Calculated properties

crystal	symmetry	case	theory	remark	mean atomic volume [A^3/atom]	measured
RuCoNiAl$_{3}$	P4mm	(110)-plane biaxial strain: +1%	MACE-MPA-0 (machine-learned potential)	-	12.6	-
HfPtPdCu	I$\bar{4}$m2	(001)-plane biaxial strain: +0.8%	r2SCAN+SOC	-	15.4	-
Ga5Al2P3Sb4	R3m	at 1.5 GPa	PET-OMAD-S+D3(BJ) (machine-learned potential)	-	23.5	-
Ga$_{7}$N$_{2}$P$_{2}$As$_{3}$	R3m	(0001)-plane biaxial strain: +0.75%	DFT (PBEsol)	-	18.8	-
rock-salt TaC	Fm-3m	-	LAK	-	11.3	volume = 11.04 Å³/atom (diffraction)
Ti2GaC	R3m	-	r2SCAN meta-GGA	-	13.6	-
InGa$_{2}$N$_{2}$As	P3m1	at p = 15 GPa	DFT (PBEsol)	-	14.5	-
CrTiCN	R3m	at p = 7.5 GPa	OFR2	-	9.0	-
In4As3Bi	P-43m	-	r2SCAN meta-GGA	-	30.8	-
Pd$_{5}$Ag$_{3}$	Cmmm	+1.6% [010] uniaxial strain	PET-OMAD-S (machine-learned potential)	-	15.3	-
Ti$_{2}$TaZn	P4/mmm	-	PET-OMat-S (machine-learned potential)	-	16.7	-
Heusler HfPd$_{2}$In	-	-	PET-OMat-S (machine-learned potential)	-	17.9	-
ilmenite-type zinc metastannate	R$\bar{3}$	-	HSE06 hybrid DFT	-	11.5	-
MgHf$_{2}$Au$_{3}$	P4/mmm	at p = 5 GPa	DFT (PBEsol)	-	17.6	-
ScRhTe	F$\bar{4}$3m	(001)-plane biaxial strain: +0.75%	rev-vdW-DF2	-	21.2	-
WV$_{4}$	P$\bar{1}$	-	HSE12s	-	13.6	-
BaRh$_{2}$Sn	R$\bar{3}$m	-	HSE06 hybrid DFT	-	24.7	-
Ge$_{3}$SiO$_{8}$	Immm	-	r2SCAN meta-GGA	-	8.9	-
NbNi$_{4}$Ga	C2/m	(010)-plane biaxial strain: +2%	SevenNet-0 (machine-learned potential)	-	12.6	-
Hf$_{4}$CoAg	P4/mmm	-	HSE06 hybrid DFT	-	19.6	-
Cs2BaSn2Te4	C2/m	-	r2SCAN+SOC	-	43.1	-
Al$_{6}$TeSe$_{5}$	C2/m	-	DFT (PBEsol)	-	20.5	-
MgTiAgIn	P4mm	-	DFT (PBEsol)	-	18.5	-
Co$_{2}$FeSi	Fm$\bar{3}$m	-1.2% [001] uniaxial strain	HSEsol	-	10.7	-
Ca$_{2}$Zn	I4/mcm	-	PET-OMat-S (machine-learned potential)	doubtful: it relaxed to a cell whose proportions differ from the given one's by over 8%	30.9	-
Li$_{3}$SeF	Pm$\bar{3}$m	-	DFT-LDA	-	11.9	-
palladium diselenide	Pbca	-1% [100] uniaxial strain	r2SCAN meta-GGA	-	20.2	unstrained PdSe2 (Pbca): volume = 21.20 Å³/atom (diffraction)
Pd$_{3}$Pt$_{3}$Ag$_{2}$	C2/m	-	r2SCAN meta-GGA	-	15.5	-
YHfNb$_{2}$Ge$_{2}$	P4mm	-	SCAN	-	19.6	-
YAl$_{2}$GaN$_{4}$	Pmm2	-	PET-MAD-S 1.6 (machine-learned potential)	-	12.3	-
Ta$_{2}$TiSi$_{2}$C$_{5}$	P3m1	-	DFT (PBEsol)	-	12.2	-
Hf$_{3}$Ru$_{2}$Ni	P4/mmm	-	DFT (PBEsol)	-	16.2	-